We ran PET-OMAD-S (machine-learned potential) on rhombohedral Be2Zn3Se2Te3 [R3m, #160] and found that its bulk modulus K is 57 GPa.

We ran PET-OMat-S (machine-learned potential) on TiPt2NiSi4 [Pm] (+2% biaxial strain in the (010) plane) and found that its cell volume per atom is 15 Å3/atom.

When tetragonal CrMoO6 [P4/mmm, #123] is calculated with SevenNet-0 (machine-learned potential), the cell volume per atom is 13 Å3/atom.

We ran PET-MAD-S 1.6 (machine-learned potential) on orthorhombic GeSi2O6 [C222, #21] (+0.8% isotropic strain within the (001) plane) and found that its cell volume per atom is 15 Å3/atom.

When rhombohedral ordered Ge0.2Si0.8 [R3m, #160] (ε_[0001] = -1%, uniaxial) is calculated with Tersoff (force field), the E(ε) − E(0) is 1.070 meV atom⁻¹ and the uniaxial normal stress (compression negative) is -1.670 GPa.

When wurtzite InAs [P63mc, #186] (+1% biaxial strain parallel to (0001), zero out-of-plane strain) is calculated with DFT-HSE06, the calculated bandgap is 0.4 eV. Measurements on InAs (wurtzite, P63mc) find a band gap of 0.48 eV (nanostructure, 10 K, polarized photocurrent spectroscopy).

When trigonal CuBiS2 [P3m1, #156] is calculated with DFT-PBE, the DOS near E_F (about ±0.2 eV) is 0.552 states/eV per atom and the average electron speed at the Fermi level is 3.849 10⁵ m/s.

When orthorhombic TaNbO5 [Pmm2, #25] (+2% isotropic strain within the (100) plane) is calculated with GLLB-SC, the calculated bandgap is 4.5 eV.

When hexagonal CdSe (-0.8% isotropic strain within the (0001) plane) is calculated with DFT-PBEsol (remark: without LO-TO splitting), the highest optical phonon frequency at Γ is 186 cm-1.

We ran MACE-MPA-0 (machine-learned potential) on monoclinic HfSnS4 [Pc, #7] and found that its bulk modulus K is 50 GPa.

We ran PET-MAD-S 1.6 (machine-learned potential) on FeB-type TiSi [Pnma, #62] (ε_[100] = +3%, uniaxial) and found that its cell volume per atom is 15 Å3/atom.

When MoZn3 [Pm-3m] is calculated with DFT-PBE, the DOS near E_F (about ±0.2 eV) is 0.259 states/eV per atom and the average electron speed at the Fermi level is 4.690 10⁵ m/s.